Ag3Sc2Y3 (space group Immm) was studied in r²SCAN, where its formation enthalpy equals -0.22 eV atom⁻¹.
Within r2SCAN+rVV10, C4H7N2O3PZn (space group P212121) is found to have a volume of 9.8 Å³ per atom. In experiments on it, the volume is 10.21 Å³/atom (100 K, diffraction).